First-principles data

Ti4PdPt3Ge4 in P-43m was studied in DFT-PBEsol, where its average volume per atom equals 17 Å^3/atom.

Within vdW-DF-C09, cubic Cl1 Sc1 Se1 in F4̄3m is found to have an average volume per atom of 22 Å^3/atom.

orthorhombic As3 Ga5 N2 in Imm2 was studied in MACE-MPA-0 (machine-learned potential), where its average volume per atom equals 18 Å^3/atom.

orthorhombic Hf1 Ni2 Zr1 in Amm2 was studied in DFT-PBEsol, where its average volume per atom equals 16 Å^3/atom.

tetragonal Al1 B2 N3 in I4̄m2 (-0.5% biaxial strain in the (001) plane) was studied in DFT-PBEsol, where its average volume per atom equals 7 Å^3/atom.

Within hybrid DFT (HSE06), SrRuRhP2 in I-4m2 is found to have an average volume per atom of 18 Å^3/atom.

Within DFT-PBEsol, cubic Ru1 Ta1 W2 in F4̄3m is found to have an average volume per atom of 16 Å^3/atom.

hexagonal elemental nitrogen in P6₃/mmc was studied in PBEsol+D3 (remark: doubtful: it relaxed to a cell whose proportions differ from the given one's by over 8%), where its average volume per atom equals 21 Å^3/atom.

rhombohedral double perovskite Ba₂BiTaO₆ (-2% biaxial strain in the (10-10) plane) was studied in DFT (r2SCAN), where its average volume per atom equals 15 Å^3/atom.

rhombohedral Cr3 Mo1 Nb2 in R3̄m (-0.5% biaxial strain in the (0001) plane) was studied in PET-OMat-S (machine-learned potential), where its average volume per atom equals 15 Å^3/atom.

Within DFT (r2SCAN), rhombohedral As2 Cu1 Hf1 in R3̄m is found to have an average volume per atom of 19 Å^3/atom.

Within PET-OMAD-S (machine-learned potential), orthorhombic Ag1 Ca2 Rh2 in Immm is found to have an average volume per atom of 21 Å^3/atom.

Within DFT (r2SCAN), tetragonal Bi1 H1 Na2 in I4mm is found to have an average volume per atom of 27 Å^3/atom.

cubic zinc monoxide in F4̄3m (+1.2% uniaxial strain along [001]) was studied in DFT (r2SCAN), where its average volume per atom equals 12 Å^3/atom. In experiments on unstrained ZnO (P63mc), the volume is 11.90 Å³/atom (293 K, diffraction).

monoclinic Ge1 S4 Si1 in P2₁ was studied in SCAN+rVV10, where its average volume per atom equals 24 Å^3/atom.

Within DFT (r2SCAN), monoclinic B1 Cl1 Mg2 N2 in C2/c is found to have an average volume per atom of 15 Å^3/atom. Experiment gives B1 Cl1 Mg2 N2 (Pbca) a volume of 14.26 Å³/atom (diffraction).